{"formula": "KTlTe₂", "sg": "I4̄", "xc": "r2SCAN+rVV10", "volume [Å³/atom]": 33.8}
{"formula": "Cu₂WO₄", "sg": "I4₁/a", "xc": "r2SCAN+U", "volume [Å³/atom]": 23.9, "expt.": "Cu2WO4 (P1): volume = 12.58 Å³/atom (diffraction)"}
{"formula": "Sr₃P₂S₈", "sg": "R3̄m", "xc": "r2SCAN+rVV10", "volume [Å³/atom]": 23.1}
{"formula": "Y₂RuIrGa₂", "sg": "P2₁/m", "xc": "GGA-PBE", "volume [Å³/atom]": 19.2}
{"formula": "MgBeO2", "sg": "I-42d", "xc": "PBE0", "volume [Å³/atom]": 9.0}
{"formula": "TmNi₂B₂", "sg": "C2/c", "xc": "GGA-PBE", "volume [Å³/atom]": 12.2}
{"formula": "BaRh2P2", "sg": "I4/mmm", "xc": "r²SCAN", "volume [Å³/atom]": 19.8}
{"formula": "Ni3Bi2S2", "sg": "Pmm2", "xc": "r2SCAN+rVV10", "volume [Å³/atom]": 18.5, "expt.": "Ni3Bi2S2 (C2/m): volume = 18.28 Å³/atom (diffraction)"}
{"formula": "La₂MoO₆", "sg": "P6̄2m", "xc": "r²SCAN", "volume [Å³/atom]": 11.8, "expt.": "La2MoO6 (I-42m): volume = 14.85 Å³/atom (diffraction)"}
{"formula": "RbTl₃S₄", "sg": "P4/mcc", "xc": "r2SCAN+rVV10", "volume [Å³/atom]": 26.6}
{"formula": "NaCr2O4", "sg": "Fd-3m", "xc": "r²SCAN", "volume [Å³/atom]": 10.9}
{"formula": "AcOF (actinium oxyfluoride)", "sg": "R3̄m", "xc": "r²SCAN", "volume [Å³/atom]": 17.8}
{"formula": "CsNa₂P", "sg": "P6̄m2", "xc": "LAK", "volume [Å³/atom]": 34.3}
{"formula": "Li7Sn", "sg": "Fm-3m", "xc": "r²SCAN", "volume [Å³/atom]": 19.0}
{"formula": "LaAuGe", "sg": "P63/mmc", "xc": "GGA-PBE", "volume [Å³/atom]": 24.3, "expt.": "LaAuGe (P63mc): volume = 23.45 Å³/atom (diffraction)"}
{"formula": "Fe₁₃Mo₃O₂₄", "sg": "P3̄m1", "xc": "r2SCAN+U", "volume [Å³/atom]": 11.2}
{"formula": "Sr₂CuAlO₄", "sg": "P2₁/m", "xc": "r2SCAN+rVV10", "volume [Å³/atom]": 14.2}
{"formula": "BaGaGeH", "sg": "P3m1", "xc": "HSE", "volume [Å³/atom]": 21.3}
{"formula": "Ca4MnO5", "sg": "R-3m", "xc": "r2SCAN+U", "volume [Å³/atom]": 13.2}
{"formula": "NaMgFe2O4", "sg": "R-3m", "xc": "r²SCAN", "volume [Å³/atom]": 10.1}
{"formula": "KIrSn₄", "sg": "I4/mcm", "xc": "r²SCAN", "volume [Å³/atom]": 29.2}
{"formula": "Li₂Ca₅Ag", "sg": "I4/mcm", "xc": "GGA-PBE", "volume [Å³/atom]": 32.4}
{"formula": "ZrPd₂Cd", "sg": "Fm3̄m", "xc": "r²SCAN", "volume [Å³/atom]": 17.6}
{"formula": "RbBiCu₂F₈", "sg": "I422", "xc": "r²SCAN", "volume [Å³/atom]": 14.9}
{"formula": "CoMnFeTaO₆", "sg": "R3", "xc": "r²SCAN", "volume [Å³/atom]": 10.8}
{"formula": "ThTi₂Si₂C", "sg": "P4/mmm", "xc": "r²SCAN", "volume [Å³/atom]": 16.5}
{"formula": "Tm(OH)3", "sg": "Cc", "xc": "optB86b-vdW", "volume [Å³/atom]": 9.3}
{"formula": "Li2ZrBr4Cl2", "sg": "Cc", "xc": "r²SCAN", "volume [Å³/atom]": 26.9}
{"formula": "CaRe₂O₆", "sg": "Pmc2₁", "xc": "r²SCAN", "volume [Å³/atom]": 12.3}
{"formula": "Rb2NaAlBr6", "sg": "Fm-3m", "xc": "HSE", "volume [Å³/atom]": 32.0}
{"formula": "CuCo2InTe4", "sg": "I-42m", "xc": "r²SCAN", "volume [Å³/atom]": 28.1}
{"formula": "Sr2Hf2Ta2O11", "sg": "P21/c", "xc": "HSE", "volume [Å³/atom]": 12.7}